DFT-PBEsol predicts that BaSnS2 (barium tin sulfide) [P2_1/c] has a volume of 28.1 Å3/atom. Experiment gives it a volume of 28.57 Å³/atom (diffraction).

AM05 gives La10OSe14 [I41/acd] a calculated E_gap of 1.47 eV.

DFT-r2SCAN gives α-ThSi2-type LaSi2 [I41/amd] a cohesion energy of 5.13 eV/atom.

r2SCAN-L predicts that B2 CoAl [Pm-3m] has a net magnetization of 0.00 Bohr magnetons per atom.

BEEF-vdW, with its ensemble's spread gives rocksalt lanthanum mononitride a ΔEf of -1.29 eV/atom. As measured, it has a formation enthalpy of -301.5 kJ/mol (298 K).

DFT-HSE06 predicts that ZrCl3 (zirconium(III) chloride) [P6_3/mcm] has a volume of 33.9 Å3/atom. Measurements on ZrCl3 (C2/m) find a volume of 40.84 Å³/atom (diffraction).

DFT-HSE06 gives Mn3Ta2O8 (manganese tantalum oxide) [I4_1/a] a μ_spin(Mn) of 4.28 Bohr magnetons.

DFT-HSE06 predicts that InAlP2 (indium aluminum phosphide) [I-42d] has a ΔEf of -0.54 eV/atom.